As measured, MoBaO4 (I41/a) has an optical gap of 4.43 eV (at an unstated temperature, by optical absorption, on a single crystal). Calculations on scheelite-type MoBaO₄ [I4₁/a] ((001)-plane biaxial strain: +0.75%) with HSE06 yield a calculated minimum direct energy gap of 5.566 eV. With r²SCAN, we obtain for CaY2InN [P4/mmm] a density of electronic states g(E) within roughly 0.2 eV on either side of the Fermi level of 0.129 states/eV per atom. Calculations on SrCuYSe3 [P21/m] with PBEsol (remark: without LO-TO splitting) yield an ω_max(Γ) of 209 cm-1. Calculations on trigonal CaMg₅P₄ (calcium magnesium phosphide) [P-3m1] with PBEsol yield a static dielectric constant of 18.0. With r²SCAN, we obtain for cubic AuInSn intermetallic [F-43m] (remark: without LO-TO splitting) an ω_max(Γ) of 112 cm-1. When unstrained HgCu2GeS4 (high-temperature orthorhombic, Pmn21) is measured, the band gap is 1.6 eV. With HSE06, we obtain for stannite HgCu₂GeS₄ [I-42m] ((110)-plane biaxial strain: -0.5%) a calculated energy band gap of 1.18 eV. With revTPSS, we obtain for rhombohedral ordered Sn₁.₅Ge₁.₅Pb₂ [R3m] a density of electronic states g(E) within roughly 0.2 eV on either side of the Fermi level of 0.170 states/eV per atom. Calculations on rhombohedral CaBi₂SnO₆ (calcium bismuth tin oxide) [R3] with r²SCAN yield a lowest zone-centre optic mode frequency (negative when imaginary) of 73.61 cm-1, a relative permittivity ε_r (electronic contribution, averaged over directions) of 5.033, a directionally averaged long-wavelength refractive index of 2.243 and a refractive index difference n_e − n_o of -0.060. In experiments on WSi2 (I4/mmm), the highest zone-centre phonon is 450 cm⁻¹ (film, Raman scattering). Calculations on hexagonal WSi2 [P6422] with SevenNet-0 (machine-learned potential) (remark: without LO-TO splitting) yield an ω_max(Γ) of 314 cm-1. Calculations on Sc2TeSe [P-6m2] (+1.5% uniaxial strain along [0001]) with HSE06 yield a density of electronic states g(E) within roughly 0.2 eV on either side of the Fermi level of 0.506 states/eV per atom and a ⟨v_F⟩ of 3.527 10⁵ m/s. Calculations on rhombohedral AlB₄N₅ [R3m] with GFN1-xTB (tight binding) yield a volume of 6.9 Å³ per atom. With CHGNet 0.3.0 (machine-learned potential), we obtain for hexagonal IrB (iridium boride) [P6₃/mmc] (remark: doubtful: it relaxed to a cell whose proportions differ from the given one's by over 8%) a volume of 10.8 Å³ per atom. With rev-vdW-DF2, we obtain for orthorhombic TaCu intermetallic [Pnma] a density of electronic states g(E) within roughly 0.2 eV on either side of the Fermi level of 0.828 states/eV per atom. With HISS, we obtain for orthorhombic Au₃Cu₅ intermetallic [Cmmm] a volume of 14.1 Å³ per atom. Calculations on PbAs2O6 [P-31m] with PBEsol yield a volume of 12.8 Å³ per atom. With rev-vdW-DF2, we obtain for TiV2Sb [P42/mmc] a formation energy per atom of -0.16 eV per atom. With r2SCAN+D3(BJ), we obtain for trigonal HfTi₂S₆ (hafnium titanium sulfide) [P-31m] ((0001)-plane biaxial strain: -1.5%) (remark: without LO-TO splitting) an ω_max(Γ) of 371 cm-1. Calculations on monoclinic RbVBr₆ (rubidium vanadium bromide) [C2/m] with PBEsol yield an average first-shell bond length around the Br site of 2.424 Å. Calculations on orthorhombic Zn₂N (zinc nitride) [Pnnm] (constrained to the Co₂N lattice) with HSEsol yield a lowest zone-centre optic mode frequency (negative when imaginary) of -68.16 cm-1. Calculations on orthorhombic ScZr₄Cd intermetallic [Cmmm] with optPBE-vdW yield a volume of 22.9 Å³ per atom. In experiments on unstrained PdTe2 (C6, P-3m1), the band gap is 0 eV (a metal, no gap). Calculations on 1T-PdTe₂ (-1% uniaxial deformation along [11-20]) with HSE06 yield a calculated energy band gap of 0.00 eV. With PBEsol, we obtain for orthorhombic TaIr₅ intermetallic [Cmmm] a Debye temperature Θ_D from the average sound velocity of 428.8 K. Calculations on hexagonal RbLiTe (rubidium lithium telluride) [P-6m2] with PET-OMat-S+D3(BJ) (machine-learned potential) yield a modulus of rigidity (Hill average) of 12.76 GPa, a Young's modulus E in the Hill approximation of 31.35 GPa, an elastic modulus C11 of 43.62 GPa, an elastic modulus C12 of 14.67 GPa, an elastic modulus C13 of 7.74 GPa and an elastic modulus C33 of 30.34 GPa. Calculations on tetragonal GaNbO₄ (gallium niobium oxide) [I-4m2] (constrained to the AlNbO₄ lattice) with M06-SX yield a calculated minimum direct energy gap of 4.242 eV. In the lab, Sc2Se3 (Fddd) shows a band gap of 2.13 eV. With LDA, we obtain for monoclinic Sc₂Se₃ (scandium selenide) [P2₁/m] a calculated minimum direct energy gap of 0.966 eV. With r2SCAN-L, we obtain for trigonal Pb₂GeSSe₅ [P3m1] a density of electronic states g(E) within roughly 0.2 eV on either side of the Fermi level of 0.520 states/eV per atom. With HISS, we obtain for trigonal ordered LiTaSe₀.₅S₁.₅ [P3m1] (-0.75% uniaxial deformation along [1-100]) a calculated energy band gap of 1.19 eV. Calculations on rhombohedral Mo₂W₅ intermetallic [R-3m] with HISS yield a calculated energy band gap of 0.00 eV. With HSE06, we obtain for tetragonal TlLi₂AsTe₄ [I-42m] a density of 5.280 g/cc, a mean nearest-neighbour distance of 2.743 Å, a unit-cell edge length a of 7.504 Å, a c lattice constant of 8.978 Å and an average first-shell bond length around the Te site of 2.562 Å. Calculations on HfPtZn2 [Fm-3m] with PBEsol yield a density of electronic states g(E) within roughly 0.2 eV on either side of the Fermi level of 0.371 states/eV per atom, a ⟨v_F⟩ of 4.203 10⁵ m/s, a modulus of rigidity (Hill average) of 44.76 GPa, a Young's modulus E in the Hill approximation of 123.4 GPa, a Drude ħω_p (rms average over x, y and z) of 3.734 eV and a (ρλ)_avg over directions of 18.90 10⁻¹⁶ Ω m². With vdW-DF-C09, we obtain for trigonal Cd₃HgZn₂Te₆ (cadmium mercury zinc telluride) [P3m1] (at 1 GPa) a volume of 32.0 Å³ per atom. Calculations on MnP-type PtGe [Pnma] with HSE12s+SOC yield a density of electronic states g(E) within roughly 0.2 eV on either side of the Fermi level of 0.199 states/eV per atom.